Calculated properties

compound; space group; case; functional; remark; result; expt.
BiHBr₂; P6₃/mmc; on the lattice of YHBr2; r²SCAN+rVV10; -; computed minimum vertical band gap 1.179 eV; -
CaCd2ZnSe4; R3m; at 1 GPa; MS2; -; computed minimum vertical band gap 1.189 eV; -
BNbO4; I41/amd; -; PBEsol+U; -; computed minimum vertical band gap 2.674 eV; -
RbIn2TlSe4; P-6m2; +2% biaxial strain in the (10-10) plane, other dimensions held; HSE06; -; computed minimum vertical band gap 1.620 eV; -
RaAs₂O₆; P3̄1m; -; r²SCAN+D3(BJ); -; computed minimum vertical band gap 4.414 eV; -
BeTe; P42/mnm; -2% uniaxial strain along [110]; AM05; -; computed minimum vertical band gap 1.997 eV; unstrained BeTe (F-43m): smallest direct gap = 4.1 eV (298 K)
CdGaSbTe; R3m; +0.75% biaxial strain in the (0001) plane; HSE06; -; "computed minimum vertical band gap 0.535 eV; strain energy 1.017 meV/atom; avg. in-plane stress (+ = tension) 0.674 GPa"; -
beryllium selenide; P4₂/mnm; -2% uniaxial strain along [001]; HSE06; -; "computed minimum vertical band gap 4.435 eV; strain energy 3.386 meV/atom; tension-positive uniaxial stress -3.032 GPa"; unstrained BeSe (zincblende, F-43m): smallest direct gap = 5.5 eV (direct gap at zone centre)
MgZn₅SSe₅; Cm; -; GW (G0W0@r²SCAN); -; computed minimum vertical band gap 2.474 eV; -
Pb₂Ge₂SeTe₃; R3̄m; -; B3LYP; -; computed minimum vertical band gap 1.089 eV; -
B₂Al₄P₅As; P3m1; -0.75% biaxial strain in the (0001) plane; r²SCANh; -; "computed minimum vertical band gap 1.612 eV; strain energy 1.408 meV/atom; avg. in-plane stress (+ = tension) -1.590 GPa"; -
zirconium(IV) sulfide; R3̄m; -3% biaxial strain in the (0001) plane; HSE06+D3(BJ); -; computed minimum vertical band gap 2.493 eV; -
Cs₂KBr₃; P3̄m1; -; evGW@r²SCAN; -; computed minimum vertical band gap 7.704 eV; -
gallium(II) telluride; R3̄m; +0.75% uniaxial strain along [11-20]; HSE06+D3(BJ); -; "computed minimum vertical band gap 1.172 eV; strain energy 0.382 meV/atom; tension-positive uniaxial stress 0.590 GPa"; GaTe (P63/mmc): smallest direct gap = 1.45 eV (film, optical transmission)
Na₂YBiTe₄; P2/m; -; GW (G0W0@r²SCAN); -; computed minimum vertical band gap 2.346 eV; -
Na2CdSnBr6; R3; -; AM05; -; computed minimum vertical band gap 2.443 eV; -
ordered Mg₀.₇₅Zn₀.₂₅O; Imm2; -; PBEsol; -; computed minimum vertical band gap 2.712 eV; -
Fr₂YInI₆; Fm3̄m; -; HSE06; -; computed minimum vertical band gap 3.282 eV; -
In₂AlGaP₂Sb₂; Pm; -; LDA; doubtful: the gap is so narrow that the bands may be crossed or inverted; computed minimum vertical band gap 0.061 eV; -
LaH₂Br; R3̄m; at 3 GPa; LDA (VWN)+SOC; -; computed minimum vertical band gap 2.597 eV; -
4H-tin(IV) sulfide; -; +1.5% shear strain between [1-100] and [11-20]; HISS+SOC; -; computed minimum vertical band gap 2.827 eV; unstrained SnS2 (P-3m1): smallest direct gap = 2.88 eV (optical measurement)
γ-indium monoselenide; -; -; HSE06+D3(BJ); -; computed minimum vertical band gap 1.150 eV; smallest direct gap = 1.35 eV (rhombohedral)
InVO4; Cmcm; +1.5% shear strain between [010] and [001]; SOGGA11-X; -; computed minimum vertical band gap 7.028 eV; -
CuGa3P2Se2; P-4m2; -; r²SCAN; -; computed minimum vertical band gap 0.849 eV; -